Calculated properties

mBJ gives NaVS3 in R3c, rhombohedral (on the lattice of NaNbS3) a theoretical E_gap of 0.61 eV.
In the lab, GaP (P63mc) shows a band gap of 2.19 eV (nanostructure, film, 10 K, photoluminescence excitation). rev-vdW-DF2 gives wurtzite GaP in P63mc (at 1.5 GPa) a theoretical E_gap of 1.30 eV.
LDA gives InBN2 in R3, rhombohedral (at 2.5 GPa) (remark: doubtful: the gap is so narrow that the bands may be crossed or inverted) a theoretical E_gap of 0.06 eV.
Experiment gives Li3N (P6/mmm) a band gap of 2.18 eV (hexagonal alpha-Li3N, single crystal, optical measurement). GW (G0W0 from PBE) gives Li3N in P6/mmm a theoretical E_gap of 1.79 eV.
r2SCAN gives Li2PtCd in F-43m a theoretical E_gap of 0.00 eV.
Experimentally, unstrained Sb (amorphous) has a band gap of 0.1 eV. PBE predicts that A7 elemental antimony (+1.2% biaxial strain in the (0001) plane) has a theoretical E_gap of 0.00 eV.
WC predicts that Ge3N4 in Fd-3m (on the lattice of Si3N4) has a theoretical E_gap of 2.67 eV.
Experimentally, TlS (I4/mcm) at ambient pressure has a band gap of 0.9 eV. PBEsol gives tetragonal TlS in I4/mcm (at 2 GPa) a theoretical E_gap of 0.00 eV.
PBE predicts that Nb3V3Sn2 in R32, rhombohedral (+0.8% biaxial strain in the (0001) plane) has a theoretical E_gap of 0.00 eV.
WC predicts that Hf3SiNb2N6 in P-3m1, trigonal has a theoretical E_gap of 0.00 eV.
HSE03 gives SnSi5 in P2_1/m, monoclinic a theoretical E_gap of 0.62 eV.
PBE predicts that SnGe in Pmma (-1.6% uniaxial strain along [100]) has a theoretical E_gap of 0.00 eV.
HSE06 gives In4P2AsSb in P-4m2, tetragonal (+0.75% biaxial strain in the (001) plane) a theoretical E_gap of 0.42 eV.
PBEsol gives LaAlGa2O6 in R3, rhombohedral (on the lattice of InAlGa2O6) a theoretical E_gap of 3.48 eV.
HSE06@PBE predicts that TaSbO5 in I4mm, tetragonal (at 3 GPa) has a theoretical E_gap of 3.86 eV.
TPSS gives ordered Ta0.5Nb0.5Ru3 in P4/mmm, tetragonal a theoretical E_gap of 0.00 eV.
PBE predicts that Pd3Ni5Si8 in Pm, monoclinic (+1.5% biaxial strain in the (010) plane) has a theoretical E_gap of 0.00 eV.
r2SCAN gives Re3Mn3In2C2 in Pmmm (remark: not the ground state) a theoretical E_gap of 0.00 eV.
PBE gives InAl5P2As4 in Pmm2, orthorhombic (-1.2% biaxial strain in the (010) plane) a theoretical E_gap of 1.16 eV.
WC gives Fe2CoMn in P4/mmm, tetragonal (on the lattice of Fe2CoPd) a theoretical E_gap of 0.00 eV.
MS2 gives a freestanding sheet of NaGaSSe a theoretical E_gap of 0.00 eV.
PBEsol gives Sn2S3Te in R-3m (+2% uniaxial strain along [11-20]) a theoretical E_gap of 0.00 eV.
In the lab, CdTe (F-43m) shows a band gap of 1.43 eV (zincblende, 298 K). GW (G0W0 from PBE) predicts that sphalerite-type cadmium(II) telluride has a theoretical E_gap of 1.56 eV.
In experiments on GaP0.6As0.4 (alloy, F-43m), the band gap is 2.1 eV (300 K). PBE gives ordered GaP0.6As0.4 in Imm2, orthorhombic a theoretical E_gap of 1.27 eV.
Measurements on unstrained BN (hexagonal (α-BN), P63/mmc) find a band gap of 6.0 eV (approximate). GW (G0W0 from PBE) gives h-BN in P63/mmc (+1.5% uniaxial strain along [0001]) a theoretical E_gap of 5.19 eV.
In the lab, unstrained BaTiO3 (P4mm) shows a band gap of 3.25 eV. GW (G0W0 from PBEsol) predicts that tetragonal perovskite barium titanium oxide (+1.5% biaxial strain in the (001) plane, other dimensions held) has a theoretical E_gap of 3.34 eV.
r2SCAN+rVV10 gives LiSbSe2 in I4_1/amd, tetragonal (+1.5% biaxial strain in the (100) plane) a theoretical E_gap of 0.00 eV.
HSE06 gives KAg2AsO4 in I-42m a theoretical E_gap of 1.71 eV.
Experimentally, Si0.5Ge0.5 (alloy, amorphous) has an optical gap of 1.45 eV (film, hydrogenated a-Si,Ge:H, about 50 at.% Ge, glow discharge, Tauc plot). GW (G0W0 from PBE) predicts that zinc-blende Si0.5Ge0.5 in F-43m, cubic (-1% uniaxial strain along [111]) has a theoretical E_gap of 0.94 eV.
PBEsol predicts that Sr2HfZrO6 in P4/mmm, tetragonal has a theoretical E_gap of 3.45 eV.
r2SCAN+rVV10 predicts that GaAlNAs in Pmm2, orthorhombic (+1.5% biaxial strain in the (001) plane) has a theoretical E_gap of 0.00 eV.
In experiments on CdI2 (P63mc), the band gap is 3.47 eV (an indirect gap, at an unstated temperature, from the absorption edge). HSE06@PBE gives CdI2 (cadmium diiodide) in R-3m, rhombohedral a theoretical E_gap of 2.82 eV.